Simulation summary

PBE+D3(BJ) gives AgBiNF (P3m1) a formation enthalpy of 0.09 eV atom⁻¹. DFT (PBEsol) predicts that Ta3NbN4 (Pmm2) (remark: doubtful: it includes the strain energy of another functional's geometry) has a formation enthalpy of -1.37 eV atom⁻¹. DFT (PBE) gives a sheet of TlTeCl a conduction band minimum below the vacuum level of 5.44 eV. DFT (PBE) gives CuPt-ordered Ga0.5Al0.5As (+3% strain along [1-100], no Poisson relaxation) an average nearest-neighbor distance of 2.503 Å, a minimum first-shell coordination distance d_min of Ga of 2.513 Å and a maximum distance from Ga to its first-shell neighbors of 2.544 Å. DFT (LDA) gives MoSSe (P3m1) ((0001) plane strained biaxially by +0.75%) an electron effective mass of 0.60 m0. GW (G0W0 from PBEsol) gives ordered NaBr0.75Cl0.25 (Pm-3m) a calculated direct band gap of 6.934 eV. MACE-MPA-0 (machine-learned potential) predicts that the yttrium indium nitride Y2InN3 (P-3m1) has a formation enthalpy of -1.06 eV atom⁻¹. DFT (PBE) gives tantalum(IV) carbide (TaC) (P63/mmc) (remark: doubtful: it includes the strain energy of another functional's geometry) an energy difference ΔE vs. the rock salt (B1) structure of 172.5 meV/atom. DFT (PBE) gives the indium gallium arsenide In4Ga3As7 (R3m) (R3m ordering, 29% unlike pairs) a unit cell dimension a of 4.246 Å, a c of 72.95 Å, a crystal density of 5.216 g/cm³ and an average nearest-neighbor distance of 2.564 Å. DFT (PBE) gives the chromium iron arsenide CrFe4As2 (P42/mnm) a unit cell dimension a of 6.874 Å and a c of 3.866 Å. MACE-MPA-0 (machine-learned potential) predicts that LiNbO3 (Amm2) has a mean atomic volume of 13.1 Å^3/atom. As measured, LiNbO3 (R3c) has a volume of 10.62 Å³/atom (293 K, diffraction). PET-OMat-S (machine-learned potential) predicts that ordered In0.75Ga0.25P (P-43m) (-3% (001) biaxial strain, out-of-plane dimension fixed) has a strain-induced change in total energy of 20.89 meV/atom and a mean in-plane stress (negative in compression) of -4.771 GPa. PBE+D3(BJ) gives montroydite (HgO) (Pnma) a mean atomic volume of 16.8 Å^3/atom. Experiment gives it a volume of 16.07 Å³/atom (diffraction). DFT (PBEsol) predicts that VNiSi (F-43m) has an electronic density of states near the Fermi level (within about 0.2 eV) of 1.324 states/eV per atom, an average electron speed at the Fermi level of 1.430 10⁵ m/s, a spin polarization near the Fermi level of 78.10 % and a max. atomic spin moment m_s of 0.741 μ_B. DFT (PBEsol) predicts that the Ag-In compound AgIn (P-6m2) ((11-20) plane strained biaxially by +1%) has a mean atomic volume of 19.9 Å^3/atom. DFT (PBEsol) gives a two-dimensional structure of W3S5Se (+2.25% uniaxial strain along the shortest lattice vector, other dimensions fixed) (remark: doubtful) a hole conductivity effective mass (directional harmonic mean) of 0.405 m0. SevenNet-0 (machine-learned potential) gives zinc-blende Si0.5Ge0.5 a B_0 of 77 GPa. SevenNet-0 (machine-learned potential) gives TaNb2Ru3 (P4/mmm) a formation enthalpy of -0.25 eV atom⁻¹. DFT (PBE) predicts that cubic SrHfO3 (Pm-3m) (at 4 GPa) has an electron effective mass of 0.47 m0. DFT (PBE) gives alpha-bismuth orthoniobate an arithmetic mean of the Voigt and Reuss shear moduli of 22.34 GPa, an isotropic Young's modulus in the Voigt–Reuss–Hill (VRH) scheme of 60.80 GPa, a Poisson's ratio (Hill) of 0.360, a longitudinal acoustic velocity (polycrystalline average) of 3.829 km s⁻¹, a v_t (polycrystal) of 1.789 km s⁻¹ and a Debye temperature from elastic wave velocities of 245.9 K. HSE06@PBE predicts that beta-trisilicon tetranitride (P63/m) ((0001) plane strained biaxially by -1%) has a calculated direct band gap of 5.884 eV. In the lab, unstrained Si3N4 (c (cubic), Fd-3m) shows a band gap of 4.8 eV. PET-OMAD-S (machine-learned potential) predicts that MgCd3S2Se2 (P3m1) (remark: without LO-TO splitting) has a highest phonon wavenumber at q = 0 (without LO–TO splitting) of 306 cm⁻¹. PET-OMAD-S (machine-learned potential) gives BaSrHf2O6 (Pmm2) (+2.4% uniaxial strain along [001]) a mean atomic volume of 14.2 Å^3/atom. DFT (PBEsol) gives the zirconium tungsten carbide ZrWC2 (Pmm2) (remark: doubtful: it includes the strain energy of another functional's geometry) a formation enthalpy of -0.08 eV atom⁻¹. rev-vdW-DF2 gives ordered GeS0.25Se0.75 (Pm) (-2.4% (001) biaxial strain, out-of-plane dimension fixed) a calculated direct band gap of 0.628 eV. DFT (PBEsol) predicts that the hafnium zirconium titanium oxide Hf2ZrTiO8 (Pm) (-3.6% strain along [001], no Poisson relaxation) has an electron effective mass of 2.45 m0. DFT (PBE) gives the thallium vanadium niobium oxide Tl6VNbO8 (Amm2) (remark: doubtful) a hole conductivity effective mass (directional harmonic mean) of 1.904 m0. LAK predicts that the manganese cobalt germanide MnCo2Ge (Fm-3m) has a total magnetic moment per atom of 1.27 μB/atom. Experiment gives it a saturation moment per atom of 1.278 μB (saturation magnetisation). HSE06@PBE gives ordered Mg3Sb1.5As0.5 (R-3m) (external pressure of 2 GPa) a calculated band-gap energy of 0.73 eV. DFT (r2SCAN) gives the sodium tantalum niobium oxide Na2TaNbO6 (R3) ((0001) plane strained biaxially by -1%) an electron effective mass of 0.77 m0. EAM (force field) predicts that the Fe-Co compound FeCo3 (Pmmm) has a mean atomic volume of 11.2 Å^3/atom. rev-vdW-DF2 predicts that Sn4S2SeTe (Pm) ((100) plane strained biaxially by -0.5%) has a calculated direct band gap of 0.804 eV.